Computed values

AlGa3N2As2 [Cmm2], neutral N-on-As antisite defect, pure-element reservoirs, 32-atom supercell by DFT (PBEsol) → formation enthalpy -1.03 eV
orthorhombic CuSe2, (100) surface plane, slab thickness = 7.6 Å by DFT (PBE) → density of electronic states g(E) within roughly 0.2 eV on either side of the Fermi level 0.638 states/eV per atom
AlScN2, thin (11-20)-oriented layer, ~9 Å thick ({110} of the parent cubic lattice), outermost Al replaced by In by DFT (r2SCAN) → ionisation energy 3.87 eV
Al4PAs3 [R3m], substitutional Ga on the Al site (site 1 of 4), +3% (0001) biaxial strain ({111} of the parent cubic lattice), 1 out of 16 replaced by PET-OMat-S (machine-learned potential) → ΔE_sub 0.39 eV
TaAu3S2Te2 [Cmm2], substitutional As on the S site, at a (010) biaxial strain of -0.8% (ordered structure's axes), site fraction 1/8 by DFT (LDA) → cell parameter a 8.106 angstrom, unit-cell parameter b 8.753 angstrom, c lattice constant 5.881 angstrom, average distance from the dopant site to its 4 nearest neighbors 2.499 angstrom, change in average atomic volume 0.008 %
Nb2HfSnS8 [P3m1], neutral S monovacancy (site 2 of 8), 48-atom host supercell by r2SCAN+D3(BJ) → density of electronic states g(E) within roughly 0.4 eV on either side of the Fermi level 0.412 states/eV per atom
WGeSi [I4mm], (110) surface, 9.2 Å film by vdW-DF (remark: doubtful: it includes the strain energy of another functional's geometry) → γ_surf 1.71 J/m²
SnHfSiGeO8 [Imm2] by MACE-MPA-0 (machine-learned potential) → average volume per atom 10.7 Å³ per atom
ZnSn3O4 [P-1] by DFT (PBEsol) → formation energy per atom -1.29 eV atom⁻¹
Zn4HgSe3Te2 [R3m] by HSE03 → calculated band gap 0.27 eV
WS2 [P63/mmc], I substituting for S, 1 in 16 by PBE+D3(BJ) → cell parameter a 3.165 angstrom, c lattice constant 12.44 angstrom, average distance from the dopant site to its 3 nearest neighbors 2.790 angstrom, change in average atomic volume 3.178 %
Ta3CN2 [Amm2] by SevenNet-l3i5 (machine-learned potential) → formation energy per atom -0.90 eV atom⁻¹
SnSiO4 [Pmn21], (100) surface plane, slab thickness = 7.4 Å by PBE0@PBE → ionisation energy 8.24 eV
Al2InScO6 [R3] by SevenNet-0 (machine-learned potential) → average volume per atom 10.3 Å³ per atom
InBiSe3 [R3m], nanosheet, thickness 1 layer by PBE+D3(BJ) → calculated band gap 1.13 eV [observed: InBiSe3 (alloy, R-3m): band gap 0.85 eV (film, optical)]
Pd, (110) film, about 8 Å thick, with Cu for the outermost Pd by optB88-vdW → electron work function 5.03 eV